{"compound": "TaNb4CN4", "space_group": "Amm2", "system": "at 8 GPa", "method": "rev-vdW-DF2", "density of states N(E) averaged over approximately E_F ± 0.2 eV [states/eV per atom]": 0.312}
{"compound": "seifertite (SiO2)", "space_group": "Pbcn", "method": "PBEsol", "calculated minimum direct energy gap [eV]": 5.592, "expt.": "SiO2 (P42/mnm): optical gap 8.75 eV (single crystal, 290 K, optical absorption threshold)"}
{"compound": "MgZnSnO4", "space_group": "Imma", "system": "+2.4% biaxial strain in the (001) plane, other dimensions held", "method": "PBEsol", "average distance from each atom to its closest neighbor [Å]": 2.033, "minimum first-shell distance around Zn [Å]": 2.117, "longest center-to-vertex distance in the Zn coordination polyhedron [Å]": 2.146}
{"compound": "wurtzite GaN", "space_group": "P63mc", "system": "+2.4% uniaxial strain along [1-100]", "method": "Stillinger-Weber (force field)", "E_strained − E_unstrained [meV/atom]": 5.766, "axial stress under uniaxial loading (tensile positive) [GPa]": 6.774}
{"compound": "Sr2HgB2O6", "space_group": "No. 166", "system": "-3% (0001) biaxial strain, out-of-plane dimension fixed", "method": "r2SCAN", "remark": "doubtful", "m_h* (harmonic average over directions) [m₀]": 1.259}
{"compound": "PbVNSb", "space_group": "No. 156", "method": "PBEsol", "ΔH_f [eV atom⁻¹]": -0.26}
{"compound": "FeNi", "space_group": "No. 166", "method": "PBE", "density of states N(E) averaged over approximately E_F ± 0.2 eV [states/eV per atom]": 0.914, "average v_F [10⁵ m/s]": 3.434, "electron spin polarization in an energy window around E_F [%]": -61.37, "maximum atom-resolved spin moment [μ_B]": 2.564, "energy per atom referenced to the CsCl-type structure [meV/atom]": -73.59, "expt.": "Fe0.5Ni0.5 (alloy, Fm-3m): ordered moment 2.6 μB (for Fe, neutron diffraction and magnetometry)"}
{"compound": "BaSrFeBiO6", "space_group": "No. 216", "system": "+1% strain applied along the [110] axis", "method": "PBEsol", "remark": "not the ground state; doubtful", "density of states N(E) averaged over approximately E_F ± 0.2 eV [states/eV per atom]": 0.089, "electron spin polarization in an energy window around E_F [%]": -74.16}
{"compound": "ordered Hf0.8Ti0.2O2", "space_group": "No. 12", "system": "in the unit cell of Hf4ZrO10", "method": "PBE", "calculated minimum direct energy gap [eV]": 1.844}
{"compound": "InTe", "space_group": "No. 221", "method": "PBE", "density [g/cm^3]": 6.963, "average distance from each atom to its closest neighbor [Å]": 3.349, "a-axis length [Å]": 3.867, "minimum nearest-neighbour distance for In [Å]": 3.349, "expt.": "InTe (tetragonal, I4/mcm): density 6.29 g/cm³"}
{"compound": "Sn3S4Se2", "space_group": "No. 156", "method": "LDA", "m_h* (harmonic average over directions) [m₀]": 0.671}
{"compound": "Be4ReGa", "space_group": "No. 216", "system": "+2% strain applied along the [111] axis", "method": "PBE", "density of states N(E) averaged over approximately E_F ± 0.2 eV [states/eV per atom]": 0.521}
{"compound": "NbWTi2O8", "space_group": "No. 10", "system": "-2% (010) biaxial strain", "method": "PBEsol", "a-axis length [Å]": 4.657, "lattice constant b [Å]": 2.946, "unit-cell edge length c [Å]": 9.319, "density [g/cm^3]": 6.504, "average distance from each atom to its closest neighbor [Å]": 1.948, "minimum first-shell distance around O [Å]": 1.937}
{"compound": "V3CrO8", "space_group": "No. 65", "system": "+1.5% (001) biaxial strain", "method": "optB86b-vdW", "density of states N(E) averaged over approximately E_F ± 0.4 eV [states/eV per atom]": 0.465, "electron spin polarization in an energy window around E_F [%]": 58.84, "maximum atom-resolved spin moment [μ_B]": 2.393}
{"compound": "MgY4P4O", "space_group": "No. 215", "method": "PBEsol", "a-axis length [Å]": 5.939, "density [g/cm^3]": 4.120, "average distance from each atom to its closest neighbor [Å]": 2.295}
{"compound": "antifluorite K2Te", "system": "sheared by +6.75% between the [001] and [110] axes", "method": "B3PW91", "calculated E_gap [eV]": 3.52}
{"compound": "A15 V3Ge", "space_group": "Pm-3n", "system": "+3% uniaxial strain along [111]", "method": "r2SCAN", "a-axis length [Å]": 4.755, "density [g/cm^3]": 6.970, "average distance from each atom to its closest neighbor [Å]": 2.447, "minimum first-shell distance around V [Å]": 2.379, "longest center-to-vertex distance in the V coordination polyhedron [Å]": 2.996, "mean strain normal to the load axis [%]": -1.031, "expt.": "unstrained V3Ge (Pm-3n): a = 4.77 Å (powder)"}
{"compound": "Mg2Zn3S4Se", "space_group": "R3m", "system": "+4.5% uniaxial strain along [11-20], other dimensions held", "method": "PBE", "average distance from each atom to its closest neighbor [Å]": 2.421, "minimum first-shell distance around S [Å]": 2.374, "longest center-to-vertex distance in the S coordination polyhedron [Å]": 2.493}
{"compound": "Na3AuBr4", "space_group": "No. 139", "method": "PBE", "average electron effective mass [m₀]": 0.40}
{"compound": "ScInAl2N4", "space_group": "No. 6", "system": "+2.4% strain applied along the [010] axis", "method": "PBE", "atomic volume [Å3/atom]": 12.9}
{"compound": "Co2Ni2GeSi3", "space_group": "No. 6", "system": "+2% strain applied along the [001] axis", "method": "GFN1-xTB (tight binding)", "atomic volume [Å3/atom]": 13.1}
{"compound": "GaAlAsSb", "space_group": "No. 156", "system": "+0.8% strain applied along the [0001] axis", "method": "LDA", "remark": "without LO-TO splitting", "top zone-centre optical mode [cm^-1]": 329}
{"compound": "lonsdaleite-type Sn", "method": "PBEsol", "bulk modulus [GPa]": 42, "expt.": "Sn (β-Sn (white), I41/amd): bulk modulus 56.6 GPa (295 K)"}
{"compound": "TiNbCo4Al2", "space_group": "No. 25", "method": "PET-OMat-S (machine-learned potential)", "ΔH_f [eV atom⁻¹]": -0.28}
{"compound": "TiCu2Al", "space_group": "P4/mmm", "method": "r2SCAN", "atomic volume [Å3/atom]": 13.7, "expt.": "TiCu2Al (Fm-3m): volume 13.66 Å³/atom (diffraction)"}
{"compound": "Si2GeO6", "space_group": "No. 5", "method": "PBE", "calculated minimum direct energy gap [eV]": 4.539}
{"compound": "ZrSiC2", "space_group": "P63mc", "method": "PBEsol", "average electron effective mass [m₀]": 0.47}
{"compound": "SnP5", "system": "atomically thin sheet", "method": "LDA", "ΔH_f [eV atom⁻¹]": 0.55}
{"compound": "ordered Ga0.5Al0.5N", "space_group": "No. 8", "system": "-1.2% (001) biaxial strain", "method": "PBE", "a-axis length [Å]": 11.51, "lattice constant b [Å]": 3.134, "unit-cell edge length c [Å]": 7.577, "density [g/cm^3]": 4.700, "average distance from each atom to its closest neighbor [Å]": 1.914, "minimum first-shell distance around N [Å]": 1.894}
{"compound": "Nb3ZrC2", "space_group": "No. 8", "method": "PBE", "remark": "doubtful: it includes the strain energy of another functional's geometry", "ΔH_f [eV atom⁻¹]": -0.56}
{"compound": "La2Ru3Fe3Si4", "space_group": "No. 10", "method": "PBEsol", "ΔH_f [eV atom⁻¹]": -0.58}
{"compound": "TlGaS2", "space_group": "P3m1", "method": "PBE+D3(BJ)", "remark": "without LO-TO splitting", "top zone-centre optical mode [cm^-1]": 303}